compound, space group, system, experiment, theory, remark, result
tetragonal GaBAs2, No. 115, -, -, revPBE, -, computed band gap Eg 0.46 eV
monoclinic HfSiO4 (hafnium orthosilicate), No. 5, -, HfSiO4 (I41/amd): highest zone-centre phonon 1018 cm⁻¹ (Raman spectroscopy), SevenNet-l3i5 (machine-learned potential), without LO-TO splitting, highest-frequency Γ mode without LO–TO splitting 1123 1/cm
rhombohedral YKF2I2, No. 160, -, -, SevenNet-l3i5+D3(BJ) (machine-learned potential), -, shear modulus (VRH average) 11.78 GPa; Hill-averaged Young's modulus 31.26 GPa; elastic stiffness coefficient c11 50.20 GPa; elastic stiffness coefficient c12 22.95 GPa; elastic stiffness coefficient c13 18.35 GPa; elastic stiffness coefficient c33 51.10 GPa
orthorhombic cobalt platinum palladium silicide (Co2Pt3PdSi3), No. 38, "ε_[100] = +2.25%, uniaxial", -, DFT (PBEsol), -, volume 13.5 Å3/atom